Calculated properties

At the DFT (r2SCAN) level, CaTiF5 (C2/c) shows a net magnetization of 0.14 μB/atom.
According to r2SCAN-L, SeV (No. 194) (+1% uniaxial strain along [0001]) (remark: not the ground state) has a net magnetization of 1.44 μB/atom.
At the optB88-vdW level, fct CoPt (+2% uniaxial strain along [001]) shows a net magnetization of 1.10 μB/atom. In the lab, unstrained CoPt (P4/mmm) shows a net moment of 1.2 μB/atom.
At the SCAN level, hexagonal Fe3Sn shows a net magnetization of 1.96 μB/atom. As measured, Fe3Sn (P63/mmc) has a net moment of 1.7 μB/atom (at 2 K, by SQUID magnetometry, on a single crystal).